B19 TiAu [Pmma], +1.5% biaxial strain in the (001) plane | EAM (force field) | volume: 18.1 Å³/atom; vs lab value: unstrained TiAu (Pm-3m): volume = 17.23 Å³/atom (diffraction)
tetragonal ordered PbS0.5Se0.5 [P-4m2] | evGW@r²SCAN | calculated smallest direct gap: 1.315 eV; vs lab value: PbS0.5Se0.5 (alloy, Fm-3m): band gap = 0.33 eV (300 K)
TaPtGa [P63/mmc] | HSE06 | density of states within about 0.2 eV of the Fermi level: 0.463 states/eV per atom
monoclinic Li2ZnSnSe2Te2 [C2] | PBEsol | hole mass (harmonic mean over directions): 0.458 m_e | shear modulus (Hill average): 13.14 GPa | Young's modulus (Hill average): 34.84 GPa | Poisson's ratio (Hill average): 0.326 | longitudinal speed of sound in a polycrystal: 3.287 km/s
monoclinic InSe (indium monoselenide) [C2/m], -1.5% biaxial strain in the (100) plane | PET-MAD-S 1.6+D3(BJ) (machine-learned potential) (remark: doubtful: it relaxed to a cell whose proportions differ from the given one's by over 8%) | lowest optical phonon at the zone centre (negative if imaginary): 57.35 cm⁻¹
orthorhombic HfSi2C3 [Pmm2] | HSE06 | calculated band gap: 1.11 eV
rutile titanium dioxide | r2SCAN (remark: doubtful: two programs disagree under PBEsol) | lowest optical phonon at the zone centre (negative if imaginary): 76.94 cm⁻¹
SrGaAs [P3m1] | HSE06 | calculated band gap: 0.46 eV
trigonal In2GaN3 [P-3m1] | PBEsol0 | calculated band gap: 1.88 eV
tetragonal Ti4WRu3 [I4/mmm] | SevenNet-l3i5 (machine-learned potential) | volume: 14.9 Å³/atom
rhombohedral Sc3In3YN7 [R3m] | r2SCAN | lowest optical phonon at the zone centre (negative if imaginary): 61.95 cm⁻¹ | lattice thermal conductivity across the c axis at 300 K: 10.04 W/(m K)
MoSi2-type FeAl2 | PET-OMAD-S (machine-learned potential) | elastic constant C44: 148.4 GPa | Poisson's ratio (Hill average): 0.236 | longitudinal speed of sound in a polycrystal: 7.477 km/s | transverse speed of sound in a polycrystal: 4.393 km/s | elastic Debye temperature: 625.6 K
cubic Be4Te3O [P-43m] | SCAN+rVV10 (remark: doubtful: the gap is so narrow that the bands may be crossed or inverted) | calculated band gap: 0.09 eV
trigonal ordered In0.75Al0.25As [P3m1] | PBEsol (remark: doubtful: the gap is so narrow that the bands may be crossed or inverted) | calculated smallest direct gap: 0.051 eV
δ′-niobium nitride, -1.6% uniaxial strain along [0001] | LDA (remark: without LO-TO splitting) | highest zone-center phonon frequency: 697 cm-1
powellite (calcium molybdate) | HSE06 | volume: 13.1 Å³/atom; vs lab value: volume = 12.98 Å³/atom (diffraction)
NiAs-type scandium monotelluride, +1.5% uniaxial strain along [11-20] | r2SCAN (remark: doubtful) | mean Fermi velocity: 2.882 10⁵ m/s
tetragonal Ta2Pd3Ag [P4mm] | MACE-MPA-0 (machine-learned potential) | formation energy: -0.26 eV/atom
orthorhombic Ca3Cu2O5 [Immm] | r2SCAN | lattice constant a: 3.215 Å | lattice constant b: 3.800 Å | lattice constant c: 19.79 Å | density: 4.497 g/cm³ | mean distance to the nearest neighbour: 2.051 Å | mean distance from Cu to its 4 nearest neighbours: 1.916 Å
tetragonal SrZn2GaGe [I4mm] | LAK | density of states within about 0.2 eV of the Fermi level: 0.226 states/eV per atom
orthorhombic VNb2TaC4 [Pmm2] | PET-OMat-S (machine-learned potential) | volume: 10.9 Å³/atom
tetragonal ordered Sc0.2Al0.8N [I4/m] | PET-MAD-S 1.6 (machine-learned potential) | volume: 8.9 Å³/atom
orthorhombic Nb3C [Cmcm] | PET-OMat-S (machine-learned potential) | lowest optical phonon at the zone centre (negative if imaginary): 118.5 cm⁻¹
tetragonal Mg5Pd [P4/mmm] | EAM (force field) (remark: doubtful: it relaxed to a cell whose proportions differ from the given one's by over 8%) | shear modulus (Hill average): 19.42 GPa | Young's modulus (Hill average): 50.86 GPa | elastic constant C11: 84.26 GPa | elastic constant C12: 14.79 GPa | elastic constant C13: 35.96 GPa | elastic constant C33: 58.83 GPa